## 2H-WS2
r²SCAN+rVV10 results
volume: 18.1 Å³ per atom
experiment: volume = 17.68 Å³/atom (diffraction)

## KLi3(NO3)4 [R32]
r²SCAN results
volume: 11.1 Å³ per atom

## β-NaFeO2-type LiGaSe2
r²SCAN results
volume: 23.4 Å³ per atom
experiment: volume = 22.98 Å³/atom (diffraction)

## InAlO3 [P63/mmc]
r²SCAN results
volume: 10.9 Å³ per atom

## NbNi4Ga4 [P63/mmc]
r²SCAN results
volume: 13.6 Å³ per atom

## BaMgSbAs [P4/nmm]
r²SCAN results
volume: 29.6 Å³ per atom

## TiGeO4 [Pnc2]
r²SCAN results
volume: 9.7 Å³ per atom

## YIrGa2 [Cmcm]
r²SCAN results
volume: 18.3 Å³ per atom

## ScIrZn2 [Fm-3m]
GGA-PBEsol results
volume: 14.7 Å³ per atom

## Rb2CaSiO4 [I-4]
DFT-LDA results
volume: 16.7 Å³ per atom

## PrRhAs [I41md]
r²SCAN results
volume: 21.5 Å³ per atom

## NaCl-type HgPo
r²SCAN+rVV10 results
volume: 29.8 Å³ per atom
experiment: volume = 30.52 Å³/atom (diffraction)

## Li4H3 [P-3m1]
rev-vdW-DF2 results
volume: 9.6 Å³ per atom

## Ba(OH)I [R3m]
r²SCAN results
volume: 26.6 Å³ per atom

## LiAlF4 [C2/m]
r²SCAN results
volume: 16.2 Å³ per atom

## Rb2CaH4 [I4/mmm]
r²SCAN+rVV10 results
volume: 20.8 Å³ per atom
experiment: volume = 21.57 Å³/atom (diffraction)